Calculations on substitutional Sb on the Si site in Al5Si in No. 157 (1-in-12 replacement) with PBEsol yield a D(E) averaged from about 0.4 eV below to about 0.4 eV above E_F of 0.432 states/eV per atom.

Calculations on Ti6PtAu in Pm-3 with SG4 yield a D(E) averaged from about 0.4 eV below to about 0.4 eV above E_F of 1.188 states/eV per atom.

Calculations on Ag2RhI6 in No. 148 with v2-sregTM yield a D(E) averaged from about 0.4 eV below to about 0.4 eV above E_F of 0.787 states/eV per atom.

Calculations on substitutional I on the Te site (site 4 of 5) in HfSeTe in No. 8 (1-in-10 replacement) with LDA yield a D(E) averaged from about 0.4 eV below to about 0.4 eV above E_F of 0.279 states/eV per atom.

With r²SCAN+D3(BJ)-ATM, we obtain for substitutional N on the O site in LaYSbO2 in No. 107 (1-in-10 replacement) a D(E) averaged from about 0.4 eV below to about 0.4 eV above E_F of 0.168 states/eV per atom.

Calculations on CoS2 in Pa-3 with rSCAN yield a D(E) averaged from about 0.4 eV below to about 0.4 eV above E_F of 0.312 states/eV per atom, a spin polarisation in the vicinity of the Fermi level of 99.97 % and a largest single-site spin moment (m_max) of 1.045 μ_B. When it is measured, the ordered moment is 0.9 μB (pyrite type, for Co, neutron diffraction and NMR).

Calculations on Co substituting for Ni (5-fold site) in ScNi2Ge3 in Fmmm (1 in 8) with LDA yield a D(E) averaged from about 0.4 eV below to about 0.4 eV above E_F of 0.549 states/eV per atom.

With MS1, we obtain for L12 TiPt3 a D(E) averaged from about 0.4 eV below to about 0.4 eV above E_F of 0.580 states/eV per atom.

Calculations on a neutral vacancy on the La sublattice in La2CrIr3P4 in No. 115 (supercell size: 30 atoms) with PBEsol (remark: not the ground state) yield a D(E) averaged from about 0.4 eV below to about 0.4 eV above E_F of 0.481 states/eV per atom, a spin polarisation in the vicinity of the Fermi level of -7.76 % and a largest single-site spin moment (m_max) of 2.117 μ_B.

Calculations on ScCr5 in C2/m with r²SCAN+rVV10 yield a D(E) averaged from about 0.4 eV below to about 0.4 eV above E_F of 0.898 states/eV per atom.

Calculations on Sc4AuGa3 in P4/mmm with HSE06 yield a D(E) averaged from about 0.4 eV below to about 0.4 eV above E_F of 0.449 states/eV per atom.

Calculations on YbMn2Ge2 in No. 139 with r²SCAN (remark: 4f moments left out) yield a D(E) averaged from about 0.4 eV below to about 0.4 eV above E_F of 0.497 states/eV per atom, a spin polarisation in the vicinity of the Fermi level of -29.49 % and a largest single-site spin moment (m_max) of 2.646 μ_B. In experiments on it, the ordered moment is 3.03 μB (powder, for Mn, 10 K, neutron diffraction).

Calculations on TaSe2 in C2/m with r²SCAN+D3(BJ) yield a D(E) averaged from about 0.4 eV below to about 0.4 eV above E_F of 0.393 states/eV per atom, an isotropic shear modulus μ (Hill approximation) of 30.81 GPa, a VRH Young's modulus of 74.98 GPa and a Hill-averaged Poisson ratio of 0.217.

With HSE06, we obtain for substitutional Cr on the Nb site in NbAu2 in No. 191 (1-in-9 replacement) a D(E) averaged from about 0.4 eV below to about 0.4 eV above E_F of 0.294 states/eV per atom, a spin polarisation in the vicinity of the Fermi level of 3.07 %, a net magnetic moment of the simulation cell (spin only) of 3.271 μ_B and a largest single-site spin moment (m_max) of 4.012 μ_B.

With PBEsol, we obtain for substitutional P on the S site (next to 2 Mo and 1 Ta) in a sheet of TaMoS2Se2 (1-in-12 replacement) a D(E) averaged from about 0.4 eV below to about 0.4 eV above E_F of 0.436 states/eV per atom.

Calculations on a neutral Mo antisite on the Ta site (next to 4 Mo and 4 Ta) in Ta3Mo in No. 225 (supercell size: 32 atoms) with r²SCAN yield a D(E) averaged from about 0.4 eV below to about 0.4 eV above E_F of 1.033 states/eV per atom.

Calculations on a neutral Mn antisite on the W site in WCrMn4 in No. 216 (supercell size: 24 atoms) with PBEsol yield a D(E) averaged from about 0.4 eV below to about 0.4 eV above E_F of 1.316 states/eV per atom and a largest single-site spin moment (m_max) of 1.606 μ_B.

With r²SCAN, we obtain for Ti substituting for Hf in HfPd5Al in P4/mmm (25% Ti) a D(E) averaged from about 0.4 eV below to about 0.4 eV above E_F of 0.196 states/eV per atom.

Calculations on Ga substituting for Au in WPt6Au in P4/mmm (1 in 4) with PBEsol yield a D(E) averaged from about 0.4 eV below to about 0.4 eV above E_F of 0.665 states/eV per atom.

Calculations on neutral B in an interstitial position in CrNi3S4 in No. 215 (supercell size: 32 atoms) with r²SCAN yield a D(E) averaged from about 0.4 eV below to about 0.4 eV above E_F of 0.529 states/eV per atom, a spin polarisation in the vicinity of the Fermi level of -33.25 %, a net magnetic moment of the simulation cell (spin only) of 6.111 μ_B and a largest single-site spin moment (m_max) of 0.532 μ_B.

Calculations on Ba2SrAu in No. 123 with AM05 yield a D(E) averaged from about 0.4 eV below to about 0.4 eV above E_F of 1.061 states/eV per atom.

Calculations on Ta3W4Cr in No. 123 with optB86b-vdW yield a D(E) averaged from about 0.4 eV below to about 0.4 eV above E_F of 0.570 states/eV per atom.

Calculations on substitutional Br on the Te site in TiTe in No. 62 (1-in-16 replacement) with LDA (VWN) yield a D(E) averaged from about 0.4 eV below to about 0.4 eV above E_F of 0.787 states/eV per atom.

Calculations on Ni8Cu in No. 139 with PBEsol yield a D(E) averaged from about 0.4 eV below to about 0.4 eV above E_F of 1.474 states/eV per atom, a spin polarisation in the vicinity of the Fermi level of -65.02 % and a largest single-site spin moment (m_max) of 0.626 μ_B.

With r²SCAN, we obtain for La2Ir5Ni5 in No. 47 a D(E) averaged from about 0.4 eV below to about 0.4 eV above E_F of 0.893 states/eV per atom.

Calculations on P substituting for N (site 2 of 5) in Zr3Ti5N8 in F222 (1 in 16) with TM yield a D(E) averaged from about 0.4 eV below to about 0.4 eV above E_F of 0.426 states/eV per atom.

Calculations on a neutral Ni antisite on the Ti site in MgTiNi in No. 129 (supercell size: 24 atoms) with PBEsol yield a D(E) averaged from about 0.4 eV below to about 0.4 eV above E_F of 0.829 states/eV per atom.

With SCAN+rVV10, we obtain for neutral C in an interstitial position in Sc5SbTe4 in No. 87 (supercell size: 30 atoms) a D(E) averaged from about 0.4 eV below to about 0.4 eV above E_F of 0.568 states/eV per atom.

Calculations on substitutional Pb on the Sc site in ScTe in No. 194 (1-in-16 replacement) with TM yield a D(E) averaged from about 0.4 eV below to about 0.4 eV above E_F of 0.644 states/eV per atom.

With r²SCAN, we obtain for a neutral vacancy on the Ag sublattice (site 2 of 3) in Ag5Zn2Ga4 in No. 2 (supercell size: 33 atoms) a D(E) averaged from about 0.4 eV below to about 0.4 eV above E_F of 0.264 states/eV per atom.

With optB88-vdW, we obtain for Au substituting for Ir (next to 3 In and 6 Y) in Y3Ir2In4 in P-6 (25% Au) a D(E) averaged from about 0.4 eV below to about 0.4 eV above E_F of 0.537 states/eV per atom.

With OFR2, we obtain for Mo substituting for Mn in MgMnPt2 in P4/mmm (1 in 8) (remark: not the ground state) a D(E) averaged from about 0.4 eV below to about 0.4 eV above E_F of 0.409 states/eV per atom, a spin polarisation in the vicinity of the Fermi level of 9.53 %, a net magnetic moment of the simulation cell (spin only) of 32.5 μ_B and a largest single-site spin moment (m_max) of 3.991 μ_B.